Simulation summary

[PBEsol] Ag1 H3 Rb1 [#139], at the lattice parameters of KAgH₃ (remark: without LO-TO splitting): highest phonon wavenumber at q = 0 (without LO–TO splitting) = 1428 cm-1
[PBEsol] Al1 O3 Ti1 [#148], at the lattice parameters of TiRuO₃ (remark: without LO-TO splitting): highest phonon wavenumber at q = 0 (without LO–TO splitting) = 624 cm-1
[HSE06] Al1 Cu2 Ga1 Se4 [#82], [110], [001] shear strain component = +1.8% (remark: without LO-TO splitting): highest phonon wavenumber at q = 0 (without LO–TO splitting) = 355 cm-1
[PBEsol] nine-layer rhombohedral BaRuO₃, [1-100], [11-20] shear strain component = +5.4% (remark: without LO-TO splitting): highest phonon wavenumber at q = 0 (without LO–TO splitting) = 715 cm-1; vs measured: unstrained BaRuO3 (9-layer polytype, R-3m): highest zone-centre phonon = 625 cm⁻¹ (single crystal, 300 K, Raman scattering)
[PBEsol] C1 Si3 [#164] (remark: without LO-TO splitting): highest phonon wavenumber at q = 0 (without LO–TO splitting) = 734 cm-1
[PBEsol] P4 Pd2 Sr1 [#139] (remark: without LO-TO splitting): highest phonon wavenumber at q = 0 (without LO–TO splitting) = 521 cm-1
[HSE06] BaHOBr [P63mc] (remark: without LO-TO splitting): highest phonon wavenumber at q = 0 (without LO–TO splitting) = 3802 cm-1
[r2SCAN] Al4 N1 P3 [#160] (remark: without LO-TO splitting): highest phonon wavenumber at q = 0 (without LO–TO splitting) = 700 cm-1
[PET-OMAD-S+D3(BJ) (machine-learned potential)] Hf1 S1 Se1 [#156], (0001) biaxial strain, ε_∥ = +2%, ε_⊥ = 0 (remark: without LO-TO splitting): highest phonon wavenumber at q = 0 (without LO–TO splitting) = 310 cm-1
[HSE12] Nb1 Os1 P1 [#216] (remark: without LO-TO splitting): highest phonon wavenumber at q = 0 (without LO–TO splitting) = 283 cm-1
[LDA] Br6 Cd1 Cs1 Sc1 [#149] (remark: without LO-TO splitting): highest phonon wavenumber at q = 0 (without LO–TO splitting) = 266 cm-1
[PBEsol] Ca1 S2 Sn1 [#123] (remark: without LO-TO splitting): highest phonon wavenumber at q = 0 (without LO–TO splitting) = 229 cm-1
[PBEsol] Ba1 Bi1 Li1 [#187] (remark: without LO-TO splitting): highest phonon wavenumber at q = 0 (without LO–TO splitting) = 337 cm-1
[PBEsol] Al3 Fe4 [#139], uniaxially strained by +3% along [001] (remark: without LO-TO splitting): highest phonon wavenumber at q = 0 (without LO–TO splitting) = 360 cm-1
[B3LYP+SOC] As2 Br1 Cl1 Mg2 S4 [#8] (remark: without LO-TO splitting): highest phonon wavenumber at q = 0 (without LO–TO splitting) = 397 cm-1
[MACE-MPA-0 (machine-learned potential)] Al2 O6 Pb1 Zr1 [#164] (remark: without LO-TO splitting): highest phonon wavenumber at q = 0 (without LO–TO splitting) = 836 cm-1